| Formula | Space group | Case | Theory | Remark | Result | measured |
|---|---|---|---|---|---|---|
| tetragonal Ba2RuPbS6 | P4/mmm, no. 123 | at 3 GPa | PBEsol | doubtful | spin polarization near EF -42.32 % | - |
| monoclinic BaSrBi4O12 | C2/m, no. 12 | +1.6% biaxial strain in (001), no Poisson relaxation | r2SCAN | - | E_strained − E_unstrained 3.981 meV/atom; average in-plane stress (σxx + σyy)/2 (tensile > 0) 2.662 GPa | - |
| SrLa2SnO6 | R-3 | on the lattice of CaLa2SnO6 | r2SCAN | - | electron band mass 0.65 m_0 | - |
| monoclinic Sr2SnS3 | C2/c, no. 15 | - | MACE-MPA-0 (machine-learned potential) | - | E_form -1.6 eV atom⁻¹ | - |
| Ca2In | Cmcm | - | PET-OMat-S (machine-learned potential) | doubtful: the cell's symmetry or starting geometry may have kept it from a lower structure | V/N 33 A^3/atom | Ca2In (Pnma): volume 32.53 Å³/atom (diffraction) |
| orthorhombic Sc2AlSi2 | Immm, no. 71 | - | r2SCAN | - | Debye temperature ΘD from the average sound velocity 594.0 K | - |
| monoclinic HfZrSn2S4Se4 | C2/m, no. 12 | - | rev-vdW-DF2 | - | V/N 24 A^3/atom | - |
| monoclinic PtTe2O8 | C2/m, no. 12 | - | rev-vdW-DF2 | without LO-TO splitting | maximum zone-center phonon frequency (no LO-TO splitting) 835 1/cm | - |